Computed values

| formula | space group | case | theory | remark | result | observed |
|---|---|---|---|---|---|---|
| ordered Mg$_{0.5}$Hg$_{0.5}$Te | P3m1 | - | PBEsol | - | Hill shear modulus 12.26 GPa; E$_{Hill}$ 33.27 GPa; c$_{11}$ 57.15 GPa; c$_{12}$ 33.51 GPa; c$_{13}$ 26.18 GPa | - |
| CaMg$_2$P$_2$O$_8$ | P$\bar{3}$ | - | r2SCAN+rVV10 | - | calculated band gap E$_g$ 5.57 eV | - |
| HfNbP$_2$ | R3m | - | MACE-MPA-0 (machine-learned potential) | - | wavenumber of the lowest-lying optical phonon at the Brillouin zone centre (negative if imaginary) 95.60 cm^-1 | - |
| MgNb$_2$O$_6$ | Amm2 | - | vdW-DF3-opt2 | doubtful | m$_e$* 1.73 m₀ | - |
| Ba$_2$HgO$_2$Cl$_2$ | C2/m | - | r2SCAN+D3(BJ)-ATM | - | ΔE$_f$ -2.38 eV atom⁻¹ | - |
| CdZn4Se2Te3 | R3m | - | rMS-RPBEl | - | ΔE$_f$ -0.48 eV atom⁻¹ | - |
| Cd$_6$SeS$_5$ | P$\bar{6}$2m | - | TASK | - | m$_e$* 0.29 m₀ | - |
| rhombohedral aluminium trichloride | R-3 | at 4.5 GPa | CHGNet 0.3.0+D3(BJ) (machine-learned potential) | - | V/N 19.1 Å^3/atom | AlCl3 (C2/m) at ambient pressure: volume = 22.09 Å³/atom (diffraction) |
| TaRu$_5$ | Amm2 | - | r2SCAN | - | V/N 14.2 Å^3/atom | - |
| Cd$_2$Hg$_2$SeS$_2$Te | Pm | under uniaxial strain of -1% in the [010] direction | SevenNet-l3i5 (machine-learned potential) | - | wavenumber of the lowest-lying optical phonon at the Brillouin zone centre (negative if imaginary) 18.04 cm^-1 | - |
| In$_2$Ge$_2$O$_7$ | C2/m | pressurized to 12 GPa | r2SCAN | - | calculated min. direct gap 3.251 eV | In2Ge2O7 (C2/m) at ambient pressure: band gap = 4.43 eV |
| Hf$_2$Zr$_3$Ga | P4/mmm | - | HSE06 | doubtful: it includes the strain energy of another functional's geometry | ΔE$_f$ -0.15 eV atom⁻¹ | - |